At the hybrid DFT (HSE06) level, a 2D sheet of Cu2CrS4 [#121] (layer number N = 1) shows a theoretical smallest direct gap of 1.650 eV.
Experiment gives bulk AgCl (phase not stated) a smallest direct gap of 5.46 eV (4.2 K, exciton peak plus binding energy, optical absorption). According to hybrid DFT (HSE06), the (110) facet of silver chloride [#136] (thickness t = 22.5 Å) (remark: doubtful: the cells may differ in a second way, such as a distortion that only some of them made, so their differences needn't come from the stated change) has a theoretical smallest direct gap of 2.438 eV.
At the HISS level, the (010) facet of AgBi2Se3Cl [#11] (thickness t = 6.1 Å) shows a theoretical smallest direct gap of 2.125 eV.
According to HSE12s, the (010) facet of In2ZrF6 [#12] (thickness t = 15.5 Å) has a theoretical smallest direct gap of 4.114 eV.
According to hybrid DFT (HSE06), the (010) facet of TlHClBr [#8] (thickness t = 10.0 Å) has a theoretical smallest direct gap of 4.584 eV.
According to evGW0@r²SCAN, a 2D sheet of ScGeBiTe4 [#160] (layer number N = 1) has a theoretical smallest direct gap of 1.544 eV.
Experiment gives GaP0.40Sb0.60 (alloy, zinc blende, F-43m) a band gap of 1.04 eV (film, 300 K, spectroscopic ellipsometry). At the DFT (PBEsol) level, the (11-20) facet of Ga5P2Sb3 [#160] (thickness t = 8.3 Å) shows a theoretical smallest direct gap of 1.073 eV.
At the HSEsol level, the (110) facet of PbBrI [#62] (thickness t = 10.0 Å) shows a theoretical smallest direct gap of 3.424 eV.
At the hybrid DFT (HSE06) level, the (010) facet of Sn2BiSbSe5 [#8] (thickness t = 11.7 Å) shows a theoretical smallest direct gap of 1.367 eV.
According to r²SCAN+rVV10, the (010) facet of Rb2Pd3S4 [#70] (thickness t = 5.4 Å) has a theoretical smallest direct gap of 0.189 eV.
In the lab, Ca2SnO4 (Pbam) shows a band gap of 5.05 eV. At the HSE12s level, Ca2SnO4 [Pbam] shows a theoretical smallest direct gap of 4.938 eV.
As measured, bulk In3PAs2 (alloy, F-43m) has a band gap of 0.7 eV (0 K, transmission edge and photoluminescence). According to vdW-DF-C09, the (100) facet of In3PAs2 [#44] (thickness t = 8.5 Å) has a theoretical smallest direct gap of 1.049 eV.